1. hexagonal-diamond Ge in P6_3/mmc: HSE06 calculated energy gap 0.40 eV
2. CuAu-ordered AlGaAs2 in P-4m2: PBEsol calculated energy gap 0.99 eV
3. Ga3PAs2 in P6_3mc: HSE06@PBE calculated energy gap 1.52 eV
4. NaYAgIn, (110) film, about 8 Å thick: PBE calculated energy gap 0.00 eV
5. (110)-oriented CrTiN2 surface in P4/mmm, 6.3 Å thick: PBE calculated energy gap 0.00 eV
6. monoclinic HfO2 in P21/c: r²SCAN+SOC calculated energy gap 4.54 eV; vs lab value: band gap 5.9 eV
7. HgMnCs2F6 in Fm-3m: r2SCAN calculated energy gap 1.28 eV
8. (100)-oriented PbSiGe2 surface in Pmn2_1, 8.4 Å thick: LDA calculated energy gap 0.18 eV
9. Sn2S3Se in R-3m: B3LYP calculated energy gap 1.83 eV
10. PbTlBr3 in Pnma: PBE0@PBE calculated energy gap 4.24 eV
11. (001)-oriented rutile GeO2 surface in P4_2/mnm, 8.7 Å thick: PBE0@PBE calculated energy gap 3.05 eV; vs lab value: bulk GeO2 (rutile, P42/mnm): band gap 4.6 eV (single crystal, spectroscopic ellipsometry)
12. GaSe, sheet: PBEsol calculated energy gap 1.74 eV
13. Cu2ScY in P4/mmm: PBEsol calculated energy gap 0.00 eV
14. (101)-oriented GaNaTe2 surface in I4/mcm, 15.5 Å thick: HSE06@PBE calculated energy gap 1.22 eV
15. NiCu2Al in P3m1, (11-20) surface, 5.3 Å film: PBE calculated energy gap 0.00 eV
16. (10-10)-oriented wurtzite InP surface, 14.3 Å thick: HSE06@PBE calculated energy gap 1.71 eV; vs lab value: InP (P63mc): band gap 1.42 eV (nanostructure, 300 K, photoluminescence)